PbCuTe2O7 (Pbcm): theory against experiment

Volume
- experiment: 13.47 Å³/atom (296 K, diffraction)
- calculated, r²SCAN: 13.63 Å³/atom
- calculated, r²SCAN+U: 13.63 Å³/atom